Calculated properties

zirconium ditelluride [R-3m, #166], 2D form, 4L | HSEsol+SOC (remark: doubtful) | electron work function: 5.0 eV
HfZr3S6 [C2/m], Te substituting for S (site 2 of 2), 1 in 18 | r2SCAN+SOC (remark: doubtful: the cells may differ in a second way, such as a distortion that only some of them made, so their differences needn't come from the stated change) | mean density of states in a window of roughly ±0.4 eV centred on E_F: 0.339 states/eV per atom
CoPtZn2 [Fm-3m] | GGA-PBEsol | mean density of states in a window of roughly ±0.2 eV centred on E_F: 0.489 states/eV per atom | mean Fermi speed: 4.364 10⁵ m/s | VRH shear modulus G: 64.09 GPa | Hill Young's modulus E_H: 173.2 GPa | elastic tensor component C11: 233.0 GPa | elastic tensor component C12: 175.4 GPa
CdSn2O2Br2 [C2/m], sheet, 3 layers | HSE12s | valence band maximum below the vacuum level: 6.3 eV
Nb6VPd [I4/mmm], (100) surface, 4.6 Å film | r2SCAN meta-GGA | electron work function: 4.3 eV
CaCoF4 [I41/a], (001) surface, 10.9 Å film | HISS | calculated band gap: 6.6 eV
CsSnSb [P3m1], Bi substituting for Sb, 1 in 9 | HSE06 hybrid DFT | calculated largest E_g near the Fermi energy: 0.393 eV | calculated energy separation between the highest filled and lowest empty states: 0.393 eV
Ba3FeTaNbO9 [P3m1] | r2SCAN meta-GGA | mean density of states in a window of roughly ±0.4 eV centred on E_F: 0.117 states/eV per atom | spin polarization near E_F: -99.27 % | maximum zone-centre vibrational frequency of the computational cell: 774.2 cm^-1 | maximum site-projected spin moment: 3.668 μB | energy of mixing ΔE_mix (reference states: Ba3FeTa2O9 and Ba3FeNb2O9, both in space group P-3m1): -2.642 meV atom⁻¹
Cd2OS [Pnma, #62] | DD-r2SCANH | calculated largest E_g near the Fermi energy: 1.499 eV | calculated energy separation between the highest filled and lowest empty states: 1.499 eV
Ag5HfMg4(101) [P4/mmm, #123], 12.5 Å thick film | r2SCAN meta-GGA | mean density of states in a window of roughly ±0.2 eV centred on E_F: 0.435 states/eV per atom
NiRh4(001) [I4/mmm, #139], 18.2 Å thick film | r2SCAN meta-GGA | calculated band gap: 0.0 eV
cadmium(II) oxide [I4/mcm, #140] | DFT-LDA | formation enthalpy: -1.0 eV per atom [observed: CdO (Fm-3m): formation enthalpy -258.4 kJ/mol (298 K, Kubaschewski thermochemical tables)]
Ga2Te5 [I4/m], Zn substituting for Ga, 25% Zn | r2SCAN+D4 | calculated largest E_g near the Fermi energy: 1.085 eV | calculated energy separation between the highest filled and lowest empty states: 0.000 eV [observed: Ga2Te5 (I4/m): smallest direct gap 1.36 eV (film, optical absorption corrected for scattering)]
defect chalcopyrite zinc gallium selenide, Ag dopant on a Zn site (Ag_Zn), 1 out of 5 | r2SCAN meta-GGA | calculated largest E_g near the Fermi energy: 1.916 eV | calculated energy separation between the highest filled and lowest empty states: 0.000 eV [observed: undoped ZnGa2Se4 (defect chalcopyrite, I-4): band gap 2.2 eV (298 K, approximate)]
NbW3S3Se5 [Pm], P substituting for S (site 2 of 3), 1 in 6 | HSE06 hybrid DFT | mean density of states in a window of roughly ±0.4 eV centred on E_F: 0.277 states/eV per atom
ScAgGa [P-62m], (10-10) surface, 12.8 Å film | r2SCAN meta-GGA | electron work function: 3.9 eV
Nb2W5 [R-3m], (0001) surface, 6.4 Å film | HSE06 hybrid DFT (remark: doubtful: it includes the strain energy of another functional's geometry) | specific surface energy: 4.0 J m⁻²
orthorhombic CaTiO3 [Pnma], V substituting for Ti, 1 in 8 | r2SCAN+D3(BJ) | energy of substitution: 2.3 eV
AlAuCa(10-10) [P-62m, #189], 12.3 Å thick film | GGA-PBEsol | specific surface energy: 1.0 J m⁻²
TiHfSi(001) [P4/nmm, #129], 14.5 Å thick film | HSEsol+SOC | mean density of states in a window of roughly ±0.2 eV centred on E_F: 0.494 states/eV per atom
Ag6Pt5 [C2/m, #12] | GGA-PBEsol | mean atomic volume: 16 Å^3/atom
Cd2MgO3 [Cmc2_1, #36] | r2SCAN+D3(BJ) | mean atomic volume: 14 Å^3/atom
CdCu2SiSe4 [Pmn2_1, #31], Hg dopant on a Cd site (Hg_Cd), 1 out of 4 | r2SCAN+SOC | energy of substitution: 0.9 eV
CuSrAs [I4_1md, #109], neutral vacancy on the Cu sublattice (V_Cu), 54-atom simulation cell | r2SCAN+D3(BJ)-ATM | calculated largest E_g near the Fermi energy: 0.220 eV | calculated energy separation between the highest filled and lowest empty states: 0.000 eV